trigonal lithium copper telluride Li4Cu2Te3 (space group #164); r²SCAN+D4 with the gap of HSE06, with independent particles; extinction coefficient κ of the film at a wavelength of 193 nm: 2.13; thin-film refractive index (n) at λ = 193 nm: 2.79
CaMg2N2 (space group P-3m1); r2SCAN; modulus of rigidity (G): 82 GPa; E-modulus: 198 GPa
Pb2YAgTe4 (space group Cmmm); r²SCAN+rVV10; heat of formation: -0.7 eV/atom
alpha-moly disilicide (space group #139); r2SCAN; lowest principal resistivity ρ_min at 300 K (phonon scattering only): 11.62 micro-ohm cm
ScTc2 (space group Fd-3m); isotropic Eliashberg theory in r²SCAN; isotropic Eliashberg Tc (r2SCAN): 13.4 K; vs measured: ScTc2 (P63/mmc): superconducting temperature = 10.9 K
rhombohedral Ti2CsSbO6 (space group #146), gap: HSE06; Meep, on r²SCAN with the gap of HSE06; best focus (BF) difference between two pitches on the photomask: 11.1 nm; dense L/S contrast of the mask: 100 %
Ta3SeS8 (space group P21/m); r²SCAN, for the best-conducting or the mean polarisation; lowest plasmon energy ħω_p (highest-conductivity or averaged polarization): 0.95 eV
tetragonal palladium thorium sulfide Pd2ThS4 (space group #88); r2SCAN; calculated VBM–CBM gap: 1.0 eV